Calculated properties

AlIr3Pb2 in P4/mmm by r²SCAN+SOC -> volume 17 Å³ per atom
CaMn2P2 in P-3m1, -0.75% uniaxial strain parallel to [0001] by r²SCAN -> volume 18 Å³ per atom
scheelite-type barium tungstate in I4_1/a, (001) biaxial strain, ε = -1% by PBEsol -> volume 16 Å³ per atom
AgBaGaZn2 in Imm2, under 2 GPa by LDA -> volume 20 Å³ per atom
TiV4W in F-43m by r²SCAN -> volume 14 Å³ per atom
HgTe (mercury telluride) in F-43m, (001) biaxial strain, ε = -1.2% by SOGGA -> volume 34 Å³ per atom [expt.: unstrained HgTe (F-43m): volume = 33.85 Å³/atom (diffraction)]
N4Nb2RuTa in Pmm2 by r²SCAN+SOC -> volume 11 Å³ per atom
Bi2GeSe4 in R-3m, under 1.5 GPa by optB86b-vdW -> volume 26 Å³ per atom
bcc tantalum, -1.2% uniaxial strain parallel to [111] by PBEsol -> volume 18 Å³ per atom [expt.: unstrained Ta (Im-3m): volume = 18.06 Å³/atom (diffraction)]
MnPd5 in Cmmm by PBEsol -> volume 14 Å³ per atom
Ca3Cu2Zn2P4 in P-3m1, -1.5% uniaxial strain along [0001] by PET-MAD-S 1.6 (machine-learned potential) -> volume 18 Å³ per atom [expt.: unstrained Ca3Cu2Zn2P4 (P-3m1): volume = 18.71 Å³/atom (diffraction)]
As2Ga6InP5 in R3m by GFN1-xTB (tight binding) -> volume 23 Å³ per atom
BiMg4N6P in Cm by PBEsol -> volume 13 Å³ per atom
NbVW in Imma by vdW-DF2 -> volume 17 Å³ per atom
ordered CaS0.5Se0.5 in R-3m, -0.75% uniaxial strain parallel to [0001] by MS-PBEl -> volume 25 Å³ per atom
ordered ScTe0.5S0.5 in R3m, (11-20) biaxial strain, ε = +1% by PET-OMat-S (machine-learned potential) -> volume 22 Å³ per atom